Calculated properties

| formula | symmetry | system | theory | remark | result | measured |
|---|---|---|---|---|---|---|
| Ag₂TaTi | P4/mmm | - | PET-OMat-S (machine-learned potential) | - | volume 17.4 Å³ per atom | - |
| Zn₂Cd₂S₃Se | P3m1 | - | PBE | - | electron effective mass 0.12 electron masses | - |
| Ti₃Se₄ | C2/m | strained +1.5% in shear between [001] and [010] | vdW-DF-cx | - | calculated band gap 0.00 eV | unstrained Ti3Se4 (C2/m): band gap = 0 eV (metallic, no gap) |
| NbTiN₂ | P6̄m2 | +3% uniaxial deformation along [0001], cell otherwise fixed | LDA | - | calculated band gap 0.00 eV | - |
| Nb₂BiKO₆ | Fm3̄m | - | PBE | - | bulk modulus 180 GPa | - |
| Cd₂SSe | P3m1 | (101̄0)-plane biaxial strain: +0.8% | PET-OMat-S (machine-learned potential) | - | volume 28.2 Å³ per atom | - |
| SnSi4C5 | I-4 | - | PBE0@PBE | - | calculated smallest direct gap 3.631 eV | - |
| AlGa₃N₄ | P3m1 | ε_biax = +1% in the (0001) plane, all other strains zero | GFN1-xTB (tight binding) | - | energy relative to the unstrained cell 1.870 meV/atom; mean in-plane stress, positive in tension 2.286 GPa | - |
| hafnium ditelluride | P3̄m1 | - | PBE+D3(BJ) | - | density of states within about 0.2 eV of the Fermi level 0.301 states/eV per atom; mean Fermi velocity 5.072 10⁵ m/s | - |
| GaInO₃ | Cm | - | MACE-MPA-0 (machine-learned potential) | - | volume 12.5 Å³ per atom | GaInO3 (P63/mmc): volume = 11.42 Å³/atom (diffraction) |
| Zn₂SiGeP₄ | Pc | - | LDA | - | electron effective mass 0.41 electron masses | - |
| InSc₃N₄ | R3̄m | uniaxial [11̄00] strain of +3.6% | PBE | - | mean transverse strain -0.682 % | - |
| Ti₂ZrBa₃O₉ | Amm2 | - | MACE-MPA-0+D3(BJ) (machine-learned potential) | - | volume 13.6 Å³ per atom | - |
| Zn₃CdO₄ | Cm | - | MACE-MPA-0 (machine-learned potential) | - | bulk modulus 113 GPa | - |
| CuAgSc₂Cl₈ | P4̄ | - | PBEsol | - | formation energy -1.51 eV per atom | - |
| NiPd₂CoGe₄ | Pm | (001)-plane biaxial strain: -1% | PBEsol | - | volume 14.3 Å³ per atom | - |
| ruthenium metal | Im3̄m | - | LDA (VWN) | - | density of states within about 0.2 eV of the Fermi level 2.034 states/eV per atom; mean Fermi velocity 3.612 10⁵ m/s | - |
| Sn₂ZrHfSe₈ | - | 2D form, in-plane ε_xx = ε_yy = -1.5% | rSCAN | - | work function 5.91 eV | - |
| zirconium(IV) sulfide | P4₂/nmc | - | PW91 | - | calculated smallest direct gap 0.862 eV | - |
| Ti3Mo3C2N4 | P-3m1 | - | PET-MAD-S 1.6 (machine-learned potential) | - | bulk modulus 280 GPa | - |
| SnGe3Si8 | P3m1 | - | MACE-MPA-0 (machine-learned potential) | without LO-TO splitting | highest zone-center phonon 414 cm⁻¹ | - |
| alpha-zirconium | P6₃/mmc | (101̄0)-plane biaxial strain: +3% | PBEsol | doubtful | mean Fermi velocity 2.917 10⁵ m/s; energy relative to the unstrained cell 19.49 meV/atom | - |
| In₂PAs | P4̄m2 | (110)-plane biaxial strain: -0.8% | PBEsol | - | lattice constant a 4.228 Å; lattice constant c 5.915 Å; density 5.271 g/cm³; mean distance to the nearest neighbour 2.566 Å; shortest distance from As to its first shell of neighbours 2.608 Å; longest distance from As to its first shell of neighbours 2.608 Å | - |
| In₅P₃As₂ | I4̄m2 | - | SevenNet-0 (machine-learned potential) | - | bulk modulus 53 GPa | - |
| CaPb₂I₆ | P3m1 | ε_biax = +1.5% in the (0001) plane, all other strains zero | LDA | - | electron effective mass 0.32 electron masses | - |
| CuAl | P4/mmm | (110)-plane biaxial strain: -2% | PBE | - | lowest optical phonon at the zone centre (negative if imaginary) 223.0 cm⁻¹ | - |
| stannous oxide | Pmn2₁ | - | r2SCAN+D3(BJ) | - | volume 19.0 Å³ per atom | SnO (P4/nmm): volume = 18.13 Å³/atom (296 K, diffraction) |
| PZT 50/50 | P4/mmm | - | rSCAN | doubtful: it includes the strain energy of another functional's geometry | formation energy -2.64 eV per atom | - |
| SnGe₂O₃ | I4/mmm | - | PBE | - | formation energy -0.80 eV per atom | - |
| HfPtPbO₄ | I4mm | - | PBE | - | electron effective mass 0.34 electron masses | - |
| BAlAsSb | Pmm2 | uniaxial [010] strain of +1.5% | PBEsol+D3(BJ) | - | volume 20.2 Å³ per atom | - |
| Ti6CN5 | C2/m | -3% biaxial strain in the (001) plane | GFN1-xTB (tight binding) | - | energy relative to the unstrained cell 21.00 meV/atom; mean in-plane stress, positive in tension -13.08 GPa | - |